C15 ZrZn2 [Fd-3m] by DFT (PBEsol) => lattice constant a 7.266 Å [observed: a = 7.394 Å (MgCu2 type (C15))]
Mg5ZnO6 [Cmmm], Bi substituting for Mg (site 2 of 3), 1 in 10 by DFT (PBEsol) => lattice constant a 4.362 Å, b 13.22 Å, cell length c 4.316 Å, average bond length at the dopant site (6 nearest neighbors) 2.332 Å, relative change in mean atomic volume 10.30 %
cubic perovskite barium zirconate, nickel substitutional on zirconium (Ni_Zr), 1-in-7 replacement by DFT (PBE) => lattice constant a 4.184 Å, average bond length at the dopant site (6 nearest neighbors) 1.985 Å, relative change in mean atomic volume -3.281 %
PbSi₃C₄ [Pmm2, no. 25] by DFT (PBEsol) => lattice constant a 3.212 Å, b 6.484 Å, cell length c 4.578 Å
Se [P3121] by PBE+D3(BJ) => lattice constant a 4.060 Å, cell length c 5.136 Å, ρ 5.367 g/cm^3, avg. NN distance r_NN 2.445 Å, mean Se–neighbor distance (2 nearest neighbors) 2.445 Å [observed: a = 4.368, c = 4.958 Å (trigonal chain structure, x-ray diffraction), density = 4.8 g/cm³ (grey, 298 K)]
fluorite-type CuAl₂ by DFT (r2SCAN) => lattice constant a 5.735 Å
palladium thiophosphate [P3̄m1, no. 164], arsenic substitutional on phosphorus (As_P), 1-in-4 replacement by r2SCAN+D3(BJ) => lattice constant a 6.880 Å, cell length c 7.273 Å, average bond length at the dopant site (4 nearest neighbors) 2.201 Å, relative change in mean atomic volume 0.968 %
PAsO₄ [Pnma, no. 62] by r2SCAN+D3(BJ) => lattice constant a 8.304 Å, b 5.034 Å, cell length c 7.116 Å, ρ 3.794 g/cm^3, avg. NN distance r_NN 1.576 Å, average interlayer spacing 4.152 Å [observed: a = 8.431, b = 5.023, c = 7.204 Å (diffraction, on the paper's own axes)]
Al₄CuRu [I422, no. 97] by DFT (PBEsol) => lattice constant a 5.945 Å, cell length c 5.113 Å, ρ 5.009 g/cm^3, avg. NN distance r_NN 2.544 Å, minimum interatomic distance 2.544 Å
Al₃P₂As [Cm, no. 8], sulfur substitutional on phosphorus (S_P) (site 2 of 4), 25% S doping by DFT (PBE) => lattice constant a 20.48 Å, b 3.978 Å, cell length c 6.757 Å, average bond length at the dopant site (4 nearest neighbors) 2.442 Å, relative change in mean atomic volume -0.739 %
Cd₄MgSSe₄ [Imm2, no. 44] by DFT (PBEsol) => lattice constant a 4.257 Å, b 4.260 Å, cell length c 29.81 Å
ZnHgSSe [P3m1, no. 156] by DFT (PBEsol) => lattice constant a 4.038 Å, cell length c 13.47 Å
ordered Sn₀.₅Si₀.₅C [R3m, no. 160] by DFT (PBE) => lattice constant a 3.348 Å, cell length c 16.51 Å, ρ 5.307 g/cm^3, avg. NN distance r_NN 1.962 Å, mean Si–neighbor distance (4 nearest neighbors) 1.976 Å
Al₃CoTi₂ [Pmm2, no. 25], gallium substitutional on aluminum (Ga_Al) (site 5 of 6), 8.33% Ga doping by DFT (PBEsol) => lattice constant a 3.825 Å, b 3.911 Å, cell length c 11.54 Å, average bond length at the dopant site (12 nearest neighbors) 2.664 Å, relative change in mean atomic volume -0.312 %
PtCoRu₂Si₈ [P2/m, no. 10] by DFT (LDA) => lattice constant a 6.898 Å, b 3.819 Å, cell length c 6.933 Å, ρ 6.629 g/cm^3, avg. NN distance r_NN 2.337 Å, lattice parameter β (conventional cell) 111.0 degrees
Sn₂CdMgO₆ [R3, no. 146], thallium substitutional on cadmium (Tl_Cd), 1-in-4 replacement by DFT (PBEsol) => lattice constant a 5.421 Å, cell length c 14.47 Å, average bond length at the dopant site (6 nearest neighbors) 2.394 Å, relative change in mean atomic volume 1.211 %